Calculated properties

ilmenite-type LN (space group R-3), at p = 4 GPa by PBEsol → cell parameter a 5.146 Å, lattice parameter c 13.82 Å, density 4.647 g/cm^3, average nearest-neighbor distance ⟨dNN⟩ 1.922 Å, minimum first-shell distance around O 1.882 Å, longest O–neighbour distance in the first coordination sphere 2.191 Å; vs experiment: LiNbO3 (R-3) at ambient pressure: a = 5.212, c = 14.356 Å (powder, Powder X-ray Rietveld refinement); LiNbO3 (point group 3m, R3c) at ambient pressure: density = 4.7 g/cm³ (single crystal)
ordered Hf0.5Ti0.5NbO4 (space group Cmm2), +3% [001] uniaxial strain, lateral dimensions fixed by PBEsol → average nearest-neighbor distance ⟨dNN⟩ 2.031 Å, minimum first-shell distance around Hf 2.082 Å, longest Hf–neighbour distance in the first coordination sphere 2.110 Å
yttrium bismuth vanadium oxide (YBiV2O8) (space group I-4m2), (110) plane strained biaxially by +3% by GW (G0W0@PBEsol) → theoretical bandgap 4.43 eV; vs experiment: unstrained Bi0.5Y0.5VO4 (alloy, I41/amd): band gap = 2.7 eV (diffuse reflectance onset)
calcium scandium tantalum oxide (Ca2ScTaO6) (space group I4/m) by MACE-MPA-0 (machine-learned potential) (remark: without LO-TO splitting) → highest Γ-point phonon frequency 821 cm-1
FeSeTe (space group Pmn21), -0.75% strain applied along the [010] axis by B3LYP → theoretical minimum direct band gap 1.979 eV
praseodymium iron boride (Pr2FeB2) (space group Pnma) by PBE → formation energy -0.03 eV per atom
ordered NiSi0.25Ge0.75 (space group Pm) by PBE → DOS within ~0.2 eV of EF 0.299 states/eV per atom
titanium niobium carbide (Ti3Nb3C4) (space group P-3m1) by MACE-MPA-0 (machine-learned potential) → lowest optical phonon frequency at Γ (imaginary shown as negative) -77.01 cm-1